DFT results

At the HSE06@PBE level, RbTe in No. 55 (uniaxial strain ∥ [100]: +1.6%) shows a computed smallest direct gap of 1.709 eV.
At the vdW-DF3-opt2 level, hexagonal CdTe (+3.6% shear deformation between [11-20] and [1-100]) shows a computed band gap of 0.47 eV. Measurements on CdTe (P63mc) find a band gap of 1.47 eV (film, UV-Vis absorption).
According to PBEsol, D019 MoCo$_{3}$ (-0.5% biaxial strain parallel to (0001)) has a (0001) out-of-plane strain of 0.313 %.
At the PBEsol level, CdZn$_{3}$Se$_{3}$Te in No. 160 shows a unit-cell parameter a of 4.139 angstrom, a c of 40.70 angstrom, a density of 5.553 g cm⁻³ and a mean nearest-neighbour distance of 2.476 angstrom.
According to r²SCAN, Pd5AuBi4 in Immm has a density of 12.18 g cm⁻³, a mean nearest-neighbour distance of 2.805 angstrom, a unit-cell parameter a of 3.906 angstrom, a unit-cell parameter b of 8.720 angstrom, a c of 12.53 angstrom and a mean distance between the Bi site and its first-shell neighbors of 2.878 angstrom.
At the PBEsol level, NiAuAgSn$_{2}$ in No. 156 (lattice fixed to that of PdAuAgSn$_{2}$) shows a computed band gap of 0.00 eV.
At the DD-RSH-CAM level, C6H2F4O2 in P21/c (+1% biaxial strain in the (010) plane) shows a computed smallest direct gap of 6.640 eV.
According to r²SCAN+D3(BJ), TiNb$_{2}$MoS$_{8}$ in No. 44 has a formation energy per atom of -1.20 eV atom⁻¹.